Task: estimate the SevenNet-l3i5 (machine-learned potential) result for Mg2ZrGeO6 (space group R3) (remark: without LO-TO splitting).
Answer: highest zone-center phonon frequency 643 cm⁻¹

Q: What does r2SCAN meta-GGA give for InTe (space group Fm-3m) (remark: without LO-TO splitting)?
A: The highest zone-center phonon frequency is 82 cm⁻¹.

Q: What does Tersoff (force field) give for GeSi9 (space group R3m) (remark: without LO-TO splitting)?
A: The highest zone-center phonon frequency is 530 cm⁻¹.

Task: estimate the rev-vdW-DF2 result for ZnSnO3 (space group R3m) (remark: without LO-TO splitting).
Answer: highest zone-center phonon frequency 559 cm⁻¹

Q: What does GGA-PBE give for fluorite-type PtIn2 (remark: without LO-TO splitting)?
A: The highest zone-center phonon frequency is 129 cm⁻¹.

Task: estimate the PET-OMat-S (machine-learned potential) result for zinc-blende CdS (space group F-43m) (-0.75% uniaxial strain along [111]) (remark: without LO-TO splitting).
Answer: highest zone-center phonon frequency 218 cm⁻¹
Measurements on CdS (F-43m) find a highest zone-centre phonon of 246 cm⁻¹ (film, 4.1 nm, 100 K, in situ resonant Raman).

Task: estimate the GGA-PBEsol result for GaAl3Sb2As2 (space group R3m) (remark: without LO-TO splitting).
Answer: highest zone-center phonon frequency 356 cm⁻¹

Task: estimate the PET-OMat-S (machine-learned potential) result for an atomically thin sheet of GeS (biaxially strained in plane by -0.5%) (remark: without LO-TO splitting).
Answer: highest zone-center phonon frequency 328 cm⁻¹

Q: What does rigid-ion Morse (force field) give for Ba4ZrSn3O12 (space group Im-3m) (remark: without LO-TO splitting)?
A: The highest zone-center phonon frequency is 817 cm⁻¹.

Q: What does PET-OMat-S (machine-learned potential) give for In2AlSbAs2 (space group I-4m2) (under biaxial strain of -2% in the (001) plane) (remark: without LO-TO splitting)?
A: The highest zone-center phonon frequency is 329 cm⁻¹.

Task: estimate the rev-vdW-DF2 result for monoclinic InSe (space group C2/m) (remark: without LO-TO splitting).
Answer: highest zone-center phonon frequency 206 cm⁻¹
Experimentally, InSe (gamma (layered), R3m) has a highest zone-centre phonon of 227 cm⁻¹ (Raman).

Q: What does GGA-PBEsol give for bromellite (BeO) (ε = +3% along [11-20], all other strain components zero) (remark: without LO-TO splitting)?
A: The highest zone-center phonon frequency is 850 cm⁻¹.
In experiments on unstrained BeO (bromellite, P63mc), the highest zone-centre phonon is 1097 cm⁻¹ (Raman).

Task: estimate the GGA-PBE result for IrCoAl2 (space group P4/mmm) (remark: without LO-TO splitting).
Answer: highest zone-center phonon frequency 433 cm⁻¹

Task: estimate the GGA-PBE result for SnGe3 (space group Cmcm) (remark: without LO-TO splitting).
Answer: highest zone-center phonon frequency 252 cm⁻¹

Task: estimate the GGA-PBEsol result for an atomically thin sheet of BN (biaxially strained in plane by +1.5%) (remark: without LO-TO splitting).
Answer: highest zone-center phonon frequency 1278 cm⁻¹

Q: What does PET-MAD-S 1.6 (machine-learned potential) give for cuprite (Cu2O) (remark: without LO-TO splitting)?
A: The highest zone-center phonon frequency is 661 cm⁻¹.
Experimentally, Cu2O (Pn-3m) has a highest zone-centre phonon of 79 meV (Γ4- (Γ15-) mode).